According to GGA-PBEsol, B2 AlPt has a cell volume per atom of 14.4 Å3/atom.

At the vdW-DF-C09 level, sphalerite-type CdSe (+3% axial strain in the [001] direction) shows a cell volume per atom of 28.6 Å3/atom. When unstrained CdSe (P63mc) is measured, the volume is 28.05 Å³/atom (diffraction).

According to DFT-LDA, MoN2W in #194 (+3% axial strain in the [1-100] direction) has a computed VBM–CBM gap of 0.00 eV.

According to PET-OMAD-S+D3(BJ) (machine-learned potential), ZrPtS4 in C2/m (+0.8% uniaxial strain along [001]) has a cell volume per atom of 18.7 Å3/atom.

According to HSE06@PBE, HfO4Zr in #59 has a computed VBM–CBM gap of 6.23 eV.

According to PET-MAD-S 1.6 (machine-learned potential), NbMo3As4 in Pm (-0.5% biaxial strain in the (001) plane) has an elastic strain energy of 0.468 meV/atom and an average of the two in-plane principal stresses (tension taken as positive) of -0.886 GPa.

At the GGA-PBEsol level, Al3O6Y in #148 shows a cell volume per atom of 10.9 Å3/atom.

According to GGA-PBEsol, Cd2SeTe in #115 has a bulk modulus B0 of 47 GPa.

At the PET-OMAD-S+D3(BJ) (machine-learned potential) level, As5Ga6P in #156 (under biaxial strain of -2.4% in the (10-10) plane) shows an elastic strain energy of 11.63 meV/atom and an average of the two in-plane principal stresses (tension taken as positive) of -3.709 GPa.

According to HSE06@PBE, O2Si in #15 has a computed VBM–CBM gap of 7.40 eV. Experiment gives O2Si (α-quartz, P3121) a band gap of 8.9 eV.

According to PET-OMAD-S (machine-learned potential), Co2FP in #166 (4 GPa) has a cell volume per atom of 9.8 Å3/atom.

At the r²SCAN level, GaAl3N4 in Cc shows a reciprocal of the direction-averaged inverse hole effective mass of 0.614 m_0.

According to GGA-PBE, Ta2NbCN2 in Imm2 (-2% biaxial strain in the (001) plane) has a distance from C to its farthest first-shell neighbor of 2.167 Å and a relative change in the (001) interplanar spacing of 1.486 %.

According to GGA-PBEsol, μ-Nb6Co7 in R-3m has a total magnetic moment per atom of 0.08 Bohr magnetons per atom.

According to PET-OMat-S (machine-learned potential), Ga4Na in #139 has a lowest q = 0 optical phonon frequency ν_opt (minus sign if imaginary) of 52.19 cm-1.

According to rSCAN, an atomically thin sheet of SSe3SnZr (+3.6% uniaxial strain along the shortest lattice vector) (remark: doubtful) has a work function of 6.35 eV.